Computed values

crystal	symmetry	system	lab value	theory	remark	result
inverse spinel NiGa₂O₄	Imma	N replacing O (N(O)) (next to 3 Ga and 1 Ni), site fraction 1/16	NiGa2O4 (alloy, Fd-3m): band gap 3.8 eV (film, spectroscopic ellipsometry)	hybrid DFT (HSE06)	not the ground state; doubtful	theoretical widest gap near the Fermi level 1.792 eV
BaSnF₆	Fm3̄m	-	-	DFT (PBEsol)	-	volume 23.6 Å³/atom
CsThS2F	P21/m	(010) surface, 10.4 Å film	-	DFT (r2SCAN)	-	ionization potential 4.52 eV
TaMoReS6	Cm	sheet, 1 layer	-	BEEF-vdW	-	formation energy -0.84 eV/atom
PrRuGe	P4/nmm	(100) surface, 4.2 Å film	-	DFT (PBEsol)	-	mean distance to the nearest neighbour 2.473 Å; distance between the film's outermost nuclei 2.304 Å; shortest distance between two atoms 2.471 Å
BaTeI	C2/m	neutral I-on-Te antisite defect (I(Te)), 30-atom host supercell	-	optB88-vdW	-	theoretical widest gap near the Fermi level 1.269 eV; theoretical gap between filled and empty levels 0.000 eV
Sc₇Co₂Se₂	Imm2	-	-	DFT (r2SCAN)	-	lattice constant a 3.569 Å; lattice constant b 13.90 Å; lattice constant c 8.622 Å
KZrSe₂F (010)	P2₁/m	d_slab = 3.8 Å	-	DFT (r2SCAN)	-	ionization potential 6.12 eV